Calculated properties

1. alpha-PbO2-type SnO2 in Pbcn: SCAN volume 12 Å³ per atom [measured: SnO2 (P42/mnm): volume 11.92 Å³/atom (diffraction)]
2. Pd3Co2 in Cmmm: BEEF-vdW volume 14 Å³ per atom